Calculated properties

With PBEsol, we obtain for cubic BaSrTi2O6 (BST50) [Fm-3m, cubic] a bulk elastic modulus of 183 GPa.
Calculations on monoclinic Ga3In3PSb5 [Cm, monoclinic] with PET-OMAD-S (machine-learned potential) yield a wavenumber of the lowest-lying optical phonon at the Brillouin zone centre (negative if imaginary) of 33.42 1/cm.
Calculations on hexagonal Rh3LaSi2 [P6/mmm, hexagonal] with PET-MAD-S 1.6 (machine-learned potential) yield a V/N of 16.7 Å^3/atom.
With MACE-MPA-0 (machine-learned potential), we obtain for TlIn2 [P6/mmm] (on the lattice of TlBi2) (remark: without LO-TO splitting) a highest phonon wavenumber at q = 0 (without LO–TO splitting) of 68 1/cm.
With PBE, we obtain for an ultrathin sheet of ordered As2Se1.5S1.5 (uniaxial strain of +2% parallel to the shortest primitive vector, no Poisson relaxation) (remark: doubtful) a hole effective mass m_h* harmonically averaged over directions of 1.382 mₑ.
Calculations on trigonal ordered MoS0.25Se1.75 [P3m1, trigonal] ((0001) plane strained biaxially by -1%) with GFN1-xTB (tight binding) yield an average electron effective mass of 0.82 mₑ.
With PBE+D3(BJ), we obtain for CdI2-type titanium ditelluride a V/N of 25.2 Å^3/atom. In the lab, it shows a volume of 26.76 Å³/atom (diffraction).
With PBEsol, we obtain for rhombohedral CdSnSeTe [R3m, rhombohedral] a density of electronic states g(E) within roughly 0.2 eV on either side of the Fermi level of 0.208 states/eV per atom and an avg. Fermi velocity v_F of 5.035 10⁵ m/s.